Simulation summary

When LuNi4In (F-43m) is calculated with PBEsol, the density of states within about 0.2 eV of the Fermi level is 0.755 states/eV per atom.
We ran r2SCAN on Ba₂Sb (Fm-3m, no. 225) (on the lattice of Ba2As) and found that its mean distance to the nearest neighbour is 3.397 Å and its mean distance from the Sb site to its 8 nearest neighbours is 3.397 Å.
When Cd₅ZnO₆ (P-4m2, no. 115) is calculated with r2SCAN, the formation energy is -1.15 eV/atom.
We ran LDA on ZrTa₅ (Cmmm, no. 65) and found that its volume is 17.8 Å³/atom.
When Au₄SnSb (P4/mmm, no. 123) is calculated with PET-OMat-S (machine-learned potential), the formation energy is -0.04 eV/atom.
We ran HSE06 on Rb₂TlInBr₄ (P2/m, no. 10) and found that its calculated smallest direct gap is 3.584 eV.
When La3YO6 (Cm) is calculated with r2SCAN, the mean distance from La to its 7 nearest neighbours is 2.516 Å and the mean distance from Y to its 7 nearest neighbours is 2.445 Å.
We ran PET-OMAD-S (machine-learned potential) on Sc₃MoRu₂ (P4/mmm, no. 123) and found that its lowest optical phonon at the zone centre (negative if imaginary) is 89.82 cm⁻¹.
When CaSrSb₂As₂ (Pm, no. 6) is calculated with MACE-MPA-0 (machine-learned potential), the formation energy is -0.70 eV/atom.
When CdAl4P4Se (R3m) is calculated with HSE06, the calculated smallest direct gap is 3.094 eV.
When CsRbKNaS₂ (Pmm2, no. 25) is calculated with AFQMC, the cohesive energy is 2.796 eV/atom.
We ran LDA on MgTaCu₂ (Pmmm, no. 47) and found that its calculated band gap is 0.00 eV.
When Hf₂Ta₂CN₃ (Pmmm, no. 47) is calculated with PBEsol, the phonon-limited resistivity at 300 K is 19.9 μΩ cm.
We ran DD-RSH-CAM on MgIn2Se4 (Fd-3m) and found that its calculated smallest direct gap is 2.062 eV.
When ThO2 (Fm-3m) (-0.75% uniaxial strain along [111]) is calculated with HSE06, the calculated smallest direct gap is 6.255 eV. Experimentally, unstrained ThO2 (fluorite (cubic), Fm-3m) has a band gap of 5.4 eV (single crystal, spectroscopic ellipsometry).
When Al₄BAs₃Sb₂ (Cm, no. 8) is calculated with HSE06, the calculated smallest direct gap is 1.340 eV and the hole mass (harmonic mean over directions) is 0.253 m_e.
When LaAu₃B (Pm-3m, no. 221) is calculated with PET-OMAD-S (machine-learned potential), the volume is 18.6 Å³/atom.
When NaSbO₂ (C2/c, no. 15) is calculated with TPSS, the calculated smallest direct gap is 1.711 eV.
When NbTe2Br2 (P-1) (+3% biaxial strain in the (001) plane) is calculated with PET-OMat-S+D3(BJ) (machine-learned potential) (remark: without LO-TO splitting), the highest zone-center phonon frequency is 251 cm-1.
When Hf₃TaPt₈ (Immm, no. 71) is calculated with r2SCAN, the formation energy is -1.04 eV/atom.
We ran v2-sregTM on SrCaSeTe (R3m, no. 160) and found that its hole mass (harmonic mean over directions) is 0.428 m_e.
When Nb₂Os (P-3m1, no. 164) is calculated with r²SCAN-L, the volume is 16.6 Å³/atom.
When TaPt (Cmcm, no. 63) is calculated with r²SCAN+SOC, the volume is 16.6 Å³/atom.
We ran HSE06 on VWRhPt (Pmmm) and found that its density of states within about 0.2 eV of the Fermi level is 0.388 states/eV per atom and its mean Fermi velocity is 7.350 10⁵ m/s.
We ran PBEsol on Zr₇Mo (P4/mmm, no. 123) and found that its density of states within about 0.2 eV of the Fermi level is 1.551 states/eV per atom.
When In₃Ga₅P₂As₆ (R3m, no. 160) (+1.6% biaxial strain in the (0001) plane) is calculated with MACE-MPA-0+D3(BJ) (machine-learned potential), the energy relative to the unstrained cell is 4.912 meV/atom and the mean in-plane stress, positive in tension is 1.969 GPa.
When YBiO₂I₂ (P4mm, no. 99) is calculated with HSE06+D3(BJ), the lowest optical phonon at the zone centre (negative if imaginary) is 56.68 cm⁻¹.
When Ti5NbRh2 (P-4m2) is calculated with PET-OMAD-S (machine-learned potential), the volume is 15.4 Å³/atom.
When L12 CrPd₃ (+2.25% shear strain between [110] and [001]) is calculated with HSE06 (remark: not the ground state), the lowest optical phonon at the zone centre (negative if imaginary) is 128.7 cm⁻¹.
We ran HSE06 on InGa5BAs7 (R3m) (+3% uniaxial strain along [0001], other dimensions held) and found that its energy relative to the unstrained cell is 9.923 meV/atom and its uniaxial stress, positive in tension is 4.648 GPa.
When Al₃BN₂As₂ (P3m1, no. 156) is calculated with PBEsol, the bulk modulus is 121 GPa.
When TiPtPd2 (P4/mmm) is calculated with HSEsol+SOC, the calculated band gap is 0.00 eV.